{"formula": "Si3C2Ge", "sg": "P3m1", "case": "at 3 GPa", "xc": "DFT (LDA)", "density of electronic states g(E) within roughly 0.4 eV on either side of the Fermi level [states/eV per atom]": 0.205}
{"formula": "W3NbS4Se4", "sg": "P3m1", "xc": "PBE+D3(BJ)", "remark": "doubtful", "density of electronic states g(E) within roughly 0.4 eV on either side of the Fermi level [states/eV per atom]": 0.210}
{"formula": "trigonal CrZr₂Ta₃N₆", "sg": "No. 156", "xc": "LAK", "density of electronic states g(E) within roughly 0.4 eV on either side of the Fermi level [states/eV per atom]": 0.322, "near-EF spin polarization [%]": 12.23, "highest spin magnetic moment among all atomic sites [μB]": 2.698}
{"formula": "monoclinic IrRu₂TiO₈", "sg": "No. 10", "case": "ε_[100] = +1.6%, uniaxial", "xc": "DFT (PBE)", "density of electronic states g(E) within roughly 0.4 eV on either side of the Fermi level [states/eV per atom]": 0.603, "E(ε) − E(0) [meV atom⁻¹]": 1.008, "stress along the uniaxial loading direction (positive for tension) [GPa]": 1.960}
{"formula": "orthorhombic ReMo₃S₈", "sg": "No. 25", "case": "under biaxial strain of -0.8% in the (010) plane", "xc": "GFN1-xTB (tight binding)", "remark": "doubtful: it relaxed to a cell whose proportions differ from the given one's by over 8%", "density of electronic states g(E) within roughly 0.4 eV on either side of the Fermi level [states/eV per atom]": 0.266, "E(ε) − E(0) [meV atom⁻¹]": 1.326, "average of the two in-plane principal stresses (tension taken as positive) [GPa]": -1.441}
{"formula": "tetragonal pentatantalum trisilicide", "case": "(001) plane strained biaxially by +1.6%, remaining dimensions unchanged", "xc": "DFT (PBEsol)", "density of electronic states g(E) within roughly 0.4 eV on either side of the Fermi level [states/eV per atom]": 0.388, "E(ε) − E(0) [meV atom⁻¹]": 13.10, "average of the two in-plane principal stresses (tension taken as positive) [GPa]": 8.150}
{"formula": "Ta3Ru2Rh2Co5", "sg": "Pmm2", "xc": "r2SCAN+rVV10", "density of electronic states g(E) within roughly 0.4 eV on either side of the Fermi level [states/eV per atom]": 0.857}
{"formula": "trigonal Ge₂Si₅C₅", "sg": "No. 156", "case": "at a pressure of 0.5 GPa", "xc": "SCAN", "density of electronic states g(E) within roughly 0.4 eV on either side of the Fermi level [states/eV per atom]": 0.201}
{"formula": "hexagonal Sn₆Mn₆Sc", "sg": "No. 191", "case": "ferromagnetic", "xc": "DFT (PBE)", "density of electronic states g(E) within roughly 0.4 eV on either side of the Fermi level [states/eV per atom]": 0.495, "near-EF spin polarization [%]": -22.91, "highest spin magnetic moment among all atomic sites [μB]": 2.525, "observed": "Sn6Mn6Sc (P6/mmm): ordered moment = 2.15 μB (powder, for Mn, 2 K, neutron diffraction)"}
{"formula": "monoclinic SnSi₂C₃", "sg": "No. 8", "case": "constrained to the GeSi₂C₃ lattice", "xc": "optB88-vdW", "density of electronic states g(E) within roughly 0.4 eV on either side of the Fermi level [states/eV per atom]": 0.277}
{"formula": "monoclinic SnGeSi₅C₅", "sg": "No. 8", "xc": "GFN1-xTB (tight binding)", "density of electronic states g(E) within roughly 0.4 eV on either side of the Fermi level [states/eV per atom]": 0.183}
{"formula": "orthorhombic GeWO₅", "sg": "No. 51", "case": "+1.5% [100] uniaxial strain, lateral dimensions fixed", "xc": "DFT (LDA)", "remark": "doubtful", "density of electronic states g(E) within roughly 0.4 eV on either side of the Fermi level [states/eV per atom]": 0.165}
{"formula": "tetragonal VCd₂O₄", "sg": "No. 139", "xc": "DFT (PBE)", "remark": "doubtful", "density of electronic states g(E) within roughly 0.4 eV on either side of the Fermi level [states/eV per atom]": 0.400}
{"formula": "NbW3S7Se", "sg": "P3m1", "xc": "optB88-vdW", "density of electronic states g(E) within roughly 0.4 eV on either side of the Fermi level [states/eV per atom]": 0.204}
{"formula": "tetragonal NiCoSi₄", "sg": "No. 141", "xc": "DFT (PBE)", "density of electronic states g(E) within roughly 0.4 eV on either side of the Fermi level [states/eV per atom]": 0.188}
{"formula": "trigonal NiCuSe₂", "sg": "No. 156", "case": "(0001) plane strained biaxially by +2%, remaining dimensions unchanged", "xc": "DFT (r2SCAN)", "density of electronic states g(E) within roughly 0.4 eV on either side of the Fermi level [states/eV per atom]": 0.572, "E(ε) − E(0) [meV atom⁻¹]": 8.440, "average of the two in-plane principal stresses (tension taken as positive) [GPa]": 3.707}